Calculated properties

Calculations on monoclinic AuS (gold monosulfide) in C2/m ((100) plane strained biaxially by -1.5%) with HSE06+D3 yield a computed direct gap Eg,dir of 2.294 eV, an elastic strain energy of 2.848 meV per atom and a mean in-plane stress (negative in compression) of -1.313 GPa.
With r2SCAN+D3(BJ), we obtain for rhombohedral YAlSe3 in R3m (at the lattice parameters of BiAlSe3) a computed direct gap Eg,dir of 2.355 eV.
With HLE17, we obtain for InGa4P2As3 in R3m (at 2 GPa) a computed direct gap Eg,dir of 0.909 eV.
With HSE06, we obtain for monoclinic LaSbO4 (lanthanum orthoantimonate) in C2/c a computed direct gap Eg,dir of 4.160 eV.
With B1WC, we obtain for trigonal As2Se3 (arsenic triselenide) in P-3m1 ((0001) plane strained biaxially by +1.6%) a computed direct gap Eg,dir of 1.087 eV. In the lab, unstrained As2Se3 (phase not stated) shows a smallest direct gap of 2.0 eV (single crystal, 300 K, optical absorption).
With PBE0, we obtain for trigonal SbSeCl in P3m1 a computed direct gap Eg,dir of 1.982 eV.
With PBEsol, we obtain for monoclinic YSc2In2N5 in C2/m a computed direct gap Eg,dir of 1.439 eV.
With r2SCAN0, we obtain for powellite (calcium molybdate) (+3% strain along [110], no Poisson relaxation) a computed direct gap Eg,dir of 6.102 eV. As measured, unstrained CaMoO4 (I41/a) has a band gap of 4.76 eV (single crystal, optical absorption edge).
With HSE06, we obtain for orthorhombic Ge2N2O in Cmc21 ((001) plane strained biaxially by +1.6%) a computed direct gap Eg,dir of 4.334 eV.
Calculations on SnC in P3m1 (+0.8% biaxial strain in the (0001) plane) with r2SCAN+D3(BJ)-ATM yield a computed direct gap Eg,dir of 0.970 eV.
Calculations on LiTaIrGa in F-43m (on the lattice of LiTaIrAl) with vdW-DF-cx yield a computed direct gap Eg,dir of 1.494 eV.
With N12-SX, we obtain for orthorhombic MgPb4S5 in Immm a computed direct gap Eg,dir of 1.447 eV.
With r2SCANh+SOC, we obtain for monoclinic CdZn4Se4Te in Cm a computed direct gap Eg,dir of 1.809 eV.
Calculations on Ba2CN2Br2 in C2/m (-1.5% biaxial strain in the (001) plane) with r2SCAN+D4 yield a computed direct gap Eg,dir of 4.528 eV.
With PBEsol, we obtain for c-boron phosphide a computed direct gap Eg,dir of 3.381 eV. Experiment gives BP (F-43m) a smallest direct gap of 4.25 eV (film, photo- and electroreflectance).
With B3PW91, we obtain for rhombohedral In3GaSe3S in R3m (under 3 GPa) a computed direct gap Eg,dir of 1.534 eV.